First-principles data

## Eu2GeO4 in P21
r²SCAN results
volume: 16 Å³ per atom

## Pb4O(SO4)3 in I-4
PBE results
volume: 15 Å³ per atom

## Ba2CrF6 in Pmmm
r2SCAN+U results
volume: 22 Å³ per atom

## CoMnF4 in P2/m
r2SCAN+U results
magnetic moment: 0.8 μB per atom

## copper(II) oxysulfate in C2/m
r2SCAN+rVV10 results
largest atomic moment: 0.65 μB
magnetisation: 0.00 T
lead of parallel spins over the best other order: -11 meV per magnetic atom
lab value: ordered moment = 0.86 μB (monoclinic dolerophanite, for Cu, 1.5 K, neutron powder diffraction); CuS0.5O2.5 (alloy, C2/m): saturation moment per atom = 0.0575 μB (along b, 1.5 K, neutron diffraction)

## LiTaWO6 in R3
r²SCAN results
volume: 12 Å³ per atom

## TlFeS2 in Ima2
r²SCAN results
computed least direct gap: 1.14 eV

## BeAl2O4 in P21/m
r²SCAN results
volume: 10 Å³ per atom
lab value: BeAl2O4 (Pnma): volume = 8.14 Å³/atom (diffraction)

## ordered Sn0.5Ge0.5S in R3m
HSE06 results
computed least direct gap: 0.32 eV

## KNiCrF6 in P-31c
r2SCAN+U+rVV10 results
computed least direct gap: 4.15 eV

## BaSrTh2O6 in R32
r²SCAN results
magnetic moment: 0.0 μB per atom

## Na2LaBiTe4 in P2/m
HSE06+D3 results
magnetic moment: 0.0 μB per atom

## Tl4Pb3Se3S2 in R-3m
r2SCAN+rVV10 results
magnetic moment: 0.0 μB per atom

## AcAl2Si2 in I4/mmm
r²SCAN results
volume: 21 Å³ per atom

## RbCr2F6 in C2
r2SCAN+U results
largest atomic moment: 3.09 μB
magnetisation: 0.00 T
lead of parallel spins over the best other order: -5.6 meV per magnetic atom

## Mg2NBr in R-3m
HSE06 results
computed least direct gap: 3.29 eV

## ordered CsI0.5Br0.5 in R-3m
r²SCAN results
density: 3.65 g/cm³
energy above competing phases: 9 meV/atom
cohesive energy: 2.88 eV/atom

## Cs2RbCrF6 in Fm-3m
r²SCAN results
magnetic moment: 0.3 μB per atom

## NiScTaO5 in Cmc21
PBE results
formation energy: -2.5 eV per atom

## EuSi(PO4)2 in R-3
r²SCAN results
volume: 11 Å³ per atom

## Li3BN2 in P42/mnm
r2SCAN, on the structure from r2SCAN, of the electrons alone results
refractive index in r2SCAN: 1.909
birefringence in r2SCAN: 0.060

## Rb2PdH2 in I4/mmm
evGW0 results
computed band gap: 2.5 eV

## MgFe2O4 in Imma
r2SCAN+rVV10 results
largest atomic moment: 3.79 μB
magnetisation: 0.00 T
lead of parallel spins over the best other order: -324 meV per magnetic atom
lab value: MgFe2O4 (Fd-3m): saturation magnetisation = 0.14 T (298 K); MgFe2O4 (spinel, Fd-3m): ordered moment = 2.48 μB (for Fe, Fe3+ on octahedral B site, 14 mol% Mg on A sites, neutron diffraction)

## cadmium metagermanate in R32
r²SCAN results
volume: 23 Å³ per atom
lab value: CdGeO3 (C2/c): volume = 13.41 Å³/atom (diffraction)